compound  space group  case  theory  volume [Å³ per atom]  expt.
PdOs3Li3O8  #166  -  r²SCAN  10  -
PtSnS4  #164  ε_biax = +0.75% in the (0001) plane  PBE+D3(BJ)  20  -
PtCoGeSi  #6  -  GGA-PBE  14  -
ReNi2Zn  Pmmm  -  PET-OMat-S (machine-learned potential)  13  -
Mg2CrMoO8  I-4m2  -  MACE-MPA-0 (machine-learned potential)  12  -
hexagonal diamond silicon  -  uniaxial [1-100] strain of -1%  PET-OMat-S (machine-learned potential)  20  unstrained Si (Fd-3m): volume 20.02 Å³/atom (298 K, diffraction)
SrAg2Hg  Cmcm  -  GGA-PBE  25  -
AlAg2Li  #225  -  r²SCAN  15  volume 15.74 Å³/atom (diffraction)
Zr2CaBaO6  #123  -  MACE-MPA-0 (machine-learned potential)  15  -
Si7C  P3m1  +0.8% uniaxial strain along [11-20]  GGA-PBE  18  -
Ti2PbCaO6  #25  -  MACE-MPA-0 (machine-learned potential)  14  -
ε-Cu3Sn  Pmmn  +2.4% biaxial strain in the (001) plane  r²SCAN+rVV10  14  unstrained Cu3Sn (Pmmn): volume 14.05 Å³/atom (diffraction)
V2ScN2Br  #187  uniaxial [1-100] strain of +4.5%  PW91  14  -
strontium stannate  #148  uniaxial [0001] strain of -3%  LAK  15  unstrained SrSnO3 (Pnma): volume 13.07 Å³/atom (diffraction)
CdLi6Cl8  #225  -  GGA-PBE  19  -
Mg3CdZn2O6  P3m1  -  GGA-PBEsol  10  -